NiAs-type MnSb: calculated and measured properties

### Lattice constant a
| source | value | notes |
|---|---|---|
| r2SCAN meta-GGA | 4.15 Å | calculated |
| DFT (PBE) | 4.091 Å | calculated |
| lab | 4.12 Å | diffraction |

### Net moment
| source | value | notes |
|---|---|---|
| LAK | 1.777 μB/atom | calculated |
| rSCAN | 1.861 μB/atom | calculated |
| r2SCAN+rVV10 | 1.751 μB/atom | calculated |
| DFT (PBE) | 1.59 μB/atom | calculated |
| r2SCAN meta-GGA | 1.86 μB/atom | calculated |
| AM05 | 1.429 μB/atom | calculated |
| optB88-vdW | 1.554 μB/atom | calculated |
| RPBE | 1.59 μB/atom | calculated |
| PW91 | 1.587 μB/atom | calculated |
| DFT (PBEsol) | 1.566 μB/atom | calculated |
| lab | 1.75 μB | saturation moment per atom |

### Volume
| source | value | notes |
|---|---|---|
| AM05 | 18.71 Å³/atom | calculated |
| r2SCAN meta-GGA | 21.61 Å³/atom | calculated |
| MACE-MPA-0 (machine-learned potential) | 20.18 Å³/atom | calculated |
| PET-OMat-S (machine-learned potential) | 20.14 Å³/atom | calculated |
| optB88-vdW | 20.16 Å³/atom | calculated |
| DFT (PBE) | 20.3 Å³/atom | calculated |
| DFT (PBEsol) | 18.82 Å³/atom | calculated |
| SevenNet-0 (machine-learned potential) | 20.27 Å³/atom | calculated |
| r2SCAN+rVV10 | 21.18 Å³/atom | calculated |
| lab | 21.26 Å³/atom | diffraction |
| lab | 21.57 Å³/atom | diffraction |
| lab | 21.42 Å³/atom | diffraction |

### Density
| source | value | notes |
|---|---|---|
| r2SCAN meta-GGA | 6.79 g/cm³ | calculated |
| r2SCAN+rVV10 | 6.93 g/cm³ | calculated |
| DFT (PBE) | 7.223 g/cm³ | calculated |
| lab | 6.71 g/cm³ | hexagonal |

### Formation energy
| source | value | notes |
|---|---|---|
| SevenNet-0 (machine-learned potential) | -0.029 eV/atom | calculated |
| r2SCAN+rVV10 | -0.24 eV/atom | calculated |
| DFT (PBE) | 0.006 eV/atom | calculated |
| MACE-MPA-0 (machine-learned potential) | -0.062 eV/atom | calculated |
| r2SCAN meta-GGA | -0.235 eV/atom | calculated |
| lab | -50 kJ/mol, or -0.26 eV/atom | formation enthalpy, 298 K, thermochemical tables |
| lab | -27.2 kJ/mol, or -0.141 eV/atom | formation enthalpy, hexagonal, 298 K |

### Lattice constant c
| source | value | notes |
|---|---|---|
| r2SCAN meta-GGA | 5.806 Å | calculated |
| DFT (PBE) | 5.596 Å | calculated |
| lab | 5.78 Å | - |